r2SCAN+rVV10 gives C10H10N4 [#2] a gap slope with pressure of -98.1 meV/GPa, a computed gap slope with log volume of 1.24 eV, a computed least direct gap slope with log volume of 1.12 eV and a hydrostatic bulk modulus of 12.6 GPa.
DFT-r2SCAN predicts that GdCu2O4 [#88] has a gap slope with pressure of -4.8 meV/GPa, a computed gap slope with log volume of 0.81 eV, a computed least direct gap slope with log volume of 0.59 eV, a log moment slope with log volume of 0.04 and a hydrostatic bulk modulus of 167 GPa.
r2SCAN+rVV10 predicts that ScPSe3S [P-1] has a gap slope with pressure of -116 meV/GPa, a computed gap slope with log volume of 2.14 eV, a computed least direct gap slope with log volume of 2.77 eV and a hydrostatic bulk modulus of 18.4 GPa.
DFT-r2SCAN gives Zn7V3O12(SO4)(OH)3 [#186] a gap slope with pressure of -2.4 meV/GPa, a computed gap slope with log volume of 0.25 eV, a computed least direct gap slope with log volume of 0.26 eV and a hydrostatic bulk modulus of 102 GPa.
DFT-r2SCAN predicts that K2Pt [Fm-3m] has a gap slope with pressure of 111 meV/GPa, a computed gap slope with log volume of -1.89 eV, a computed least direct gap slope with log volume of -1.83 eV and a hydrostatic bulk modulus of 17.0 GPa.
DFT-r2SCAN predicts that AgGa5Se4S4 [#111] has a gap slope with pressure of 37.0 meV/GPa, a computed gap slope with log volume of -1.50 eV, a computed least direct gap slope with log volume of -0.76 eV and a hydrostatic bulk modulus of 40.6 GPa.
DFT-r2SCAN gives sodium metaphosphate [#2] a gap slope with pressure of 58.3 meV/GPa, a computed gap slope with log volume of -2.66 eV, a computed least direct gap slope with log volume of -2.70 eV and a hydrostatic bulk modulus of 45.6 GPa.
DFT-r2SCAN gives Ca2Al2SiO7 [P21] a gap slope with pressure of 31.5 meV/GPa, a computed gap slope with log volume of -3.40 eV, a computed least direct gap slope with log volume of -3.75 eV and a hydrostatic bulk modulus of 108 GPa. Experiment gives Ca2Al2SiO7 (alloy, P-421m) a bulk modulus of 106.1 GPa (synchrotron X-ray diffraction).
DFT-r2SCAN gives BaLaON [Pca21] a gap slope with pressure of 18.1 meV/GPa, a computed gap slope with log volume of -1.06 eV and a hydrostatic bulk modulus of 58.6 GPa.
r2SCAN+U predicts that Sc2V4O9 [#13] has a gap slope with pressure of -8.8 meV/GPa, a computed gap slope with log volume of 1.83 eV, a computed least direct gap slope with log volume of 1.83 eV, a log moment slope with log volume of 0.24 and a hydrostatic bulk modulus of 207 GPa.
r2SCAN+rVV10 predicts that C13H11NSSe [P-1] has a gap slope with pressure of -95.7 meV/GPa, a computed gap slope with log volume of 1.10 eV, a computed least direct gap slope with log volume of 1.15 eV and a hydrostatic bulk modulus of 11.5 GPa.
DFT-r2SCAN predicts that Ca10O(PO4)6 [P-6] has a gap slope with pressure of -25.2 meV/GPa, a computed gap slope with log volume of 1.89 eV, a computed least direct gap slope with log volume of 1.90 eV and a hydrostatic bulk modulus of 74.9 GPa.
DFT-r2SCAN gives SrYCuS3 [Cmcm] a gap slope with pressure of -12.9 meV/GPa, a computed gap slope with log volume of 0.77 eV, a computed least direct gap slope with log volume of -0.12 eV and a hydrostatic bulk modulus of 59.2 GPa.
DFT-r2SCAN gives Sr2CaAl2P4 [C2/m] a gap slope with pressure of -52.8 meV/GPa, a computed gap slope with log volume of 2.73 eV, a computed least direct gap slope with log volume of 2.60 eV and a hydrostatic bulk modulus of 51.8 GPa.
DFT-r2SCAN gives SrRu2O6 [P-31m] a gap slope with pressure of -6.5 meV/GPa, a computed gap slope with log volume of 0.60 eV, a computed least direct gap slope with log volume of 0.35 eV, a log moment slope with log volume of 0.23 and a hydrostatic bulk modulus of 92.0 GPa.
r2SCAN+rVV10 gives CsPH2 [Imm2] a gap slope with pressure of -205 meV/GPa, a computed gap slope with log volume of 2.17 eV, a computed least direct gap slope with log volume of 2.51 eV and a hydrostatic bulk modulus of 10.6 GPa.
r2SCAN+rVV10 gives Ba5Bi3 [#193] a gap slope with pressure of 101 meV/GPa, a computed gap slope with log volume of -2.52 eV, a computed least direct gap slope with log volume of -0.85 eV, a log moment slope with log volume of 0.05 and a hydrostatic bulk modulus of 25.1 GPa.
DFT-r2SCAN predicts that Na2MoO4 [Fddd] has a gap slope with pressure of -10.9 meV/GPa, a computed gap slope with log volume of 0.40 eV, a computed least direct gap slope with log volume of 0.82 eV and a hydrostatic bulk modulus of 36.7 GPa.
DFT-r2SCAN predicts that LiVF6 [#12] has a gap slope with pressure of -7.0 meV/GPa, a computed gap slope with log volume of 0.13 eV, a computed least direct gap slope with log volume of 0.08 eV and a hydrostatic bulk modulus of 18.1 GPa.
r2SCAN+rVV10 predicts that ordered W0.5Mo0.5Se1.5S0.5 [#187] has a gap slope with pressure of -17.0 meV/GPa, a computed gap slope with log volume of 0.67 eV, a computed least direct gap slope with log volume of -1.53 eV and a hydrostatic bulk modulus of 39.5 GPa.
DFT-r2SCAN predicts that barium tellurite [#11] has a gap slope with pressure of -39.2 meV/GPa, a computed gap slope with log volume of 1.85 eV and a hydrostatic bulk modulus of 47.3 GPa.
r2SCAN+U gives ZnNiGaO4 [C2/c] a gap slope with pressure of 0.2 meV/GPa, a computed gap slope with log volume of -0.04 eV, a computed least direct gap slope with log volume of -0.42 eV, a log moment slope with log volume of 1.03 and a hydrostatic bulk modulus of 191 GPa.
DFT-r2SCAN predicts that K3Sb(NO3)3F3 [#36] has a gap slope with pressure of -59.8 meV/GPa, a computed gap slope with log volume of 1.12 eV and a hydrostatic bulk modulus of 18.7 GPa.
DFT-r2SCAN gives CoGaAlS4 [#91] a gap slope with pressure of -29.9 meV/GPa, a computed gap slope with log volume of 2.83 eV, a computed least direct gap slope with log volume of 2.87 eV, a log moment slope with log volume of 0.19 and a hydrostatic bulk modulus of 94.6 GPa.